DFT results

1. wurtzite zinc monoxide: PBEsol softest optical mode frequency at q = 0 (negative if unstable) 88.53 cm-1, average lattice thermal conductivity at room temperature 45.75 W/mK, phonon thermal conductivity perpendicular to the c-axis at room temperature 43.37 W/mK, κph ∥ c at room temperature 50.50 W/mK, Tr(κL)/3 at room temperature with zero isotopic mass variance 50.60 W/mK [lab value: thermal conductivity = 54 W/(m K) (300 K, handbook value), thermal conductivity = 60 W/(m K) (wurtzite, in the basal plane), thermal conductivity = 54 W/(m K) (single crystal, along c, 300 K)]
2. NaInTe2 [R-3m, No. 166]: PET-OMat-S (machine-learned potential) softest optical mode frequency at q = 0 (negative if unstable) 52.61 cm-1
3. CdSrICl3 [R3m, No. 160]: HSE06 calculated bandgap energy 2.80 eV
4. GeSi5 [P2/m, No. 10]: PBEsol V/N 20.5 Å³ per atom
5. BePbSb2 [I-42d, No. 122], +1% biaxial strain in the (100) plane: r2SCAN-L V/N 29.8 Å³ per atom
6. LaPtSi [I41md, No. 109], -1% biaxial strain in the (001) plane: r2SCAN+SOC V/N 21.9 Å³ per atom
7. BaMgO2 [P4/nmm, No. 129], at 8 GPa: HSE06 calculated minimum vertical band gap 4.444 eV
8. Ag2ZnSiS4 [Pmn21, No. 31], +2% biaxial strain in the (001) plane, other dimensions held: B1WC calculated bandgap energy 2.34 eV [lab value: unstrained Ag2ZnSiS4 (Pc): optical gap = 3.28 eV]
9. AgMn2InTe4 [I-42m, No. 121], +1.5% biaxial strain in the (001) plane, other dimensions held: MS0 net magnetization 0.00 μB per atom
10. Ba2Bi2O5 [P21/c, No. 14]: PBEsol formation enthalpy -1.98 eV atom⁻¹
11. Ta4NbVC3 [P3m1]: r²SCAN ρab (phonon-limited, 300 K) 23.85 uOhm cm, e-ph resistivity at room temperature (I ∥ c) 22.96 uOhm cm, EPC constant λ 0.226, electron mean free path at room temperature 12.99 nm
12. cubic zinc monoselenide, +1.5% uniaxial strain along [110]: LDA+U V/N 21.3 Å³ per atom [lab value: unstrained ZnSe (F-43m): volume = 22.55 Å³/atom (diffraction)]
13. Ga3AlPAs3 [R3m, No. 160], -2.4% biaxial strain in the (11-20) plane: r²SCAN E(ε) − E(0) 13.88 meV/atom, ⟨σ∥⟩ (tension positive) -4.276 GPa
14. LiCa2AgCl6 [R3, No. 146]: PET-MAD-S 1.6 (machine-learned potential) (remark: without LO-TO splitting) highest phonon wavenumber at q = 0 (without LO–TO splitting) 257 cm-1
15. barium metaniobate [C2/m, No. 12]: mBJ calculated bandgap energy 4.35 eV [lab value: BaNb2O6 (C2221): band gap = 3.84 eV (powder, diffuse reflectance)]
16. Y4ZrCu [P4/mmm, No. 123]: r²SCAN formation enthalpy -0.02 eV atom⁻¹